formula, symmetry, theory, volume per atom [Å3/atom], experiment
Fe2Pt2Ni7, C2/m, DFT (r2SCAN), 11.8, -
CaOCl, C2/m, r2SCAN+D3(BJ), 19.2, -
AgHg2GaS2Se2, Cm, SevenNet-0 (machine-learned potential), 27.0, -
hexagonal ZnTe, P6_3mc, hybrid DFT (HSE06), 29.0, volume = 27.59 Å³/atom (diffraction)